Benchmark for AlSeCl7 (P1)

Volume
- calculated, r2SCAN+rVV10: 26.42 Å³/atom
- calculated, r2SCAN+D3(BJ): 26.52 Å³/atom
- calculated, MACE-MPA-0+D3(BJ) (machine-learned potential): 28.5 Å³/atom
- calculated, PET-MAD-S 1.6+D3(BJ) (machine-learned potential): 26.76 Å³/atom
- calculated, rVV10: 26.44 Å³/atom
- calculated, rev-vdW-DF2: 26.29 Å³/atom
- measured: 28.02 Å³/atom (diffraction)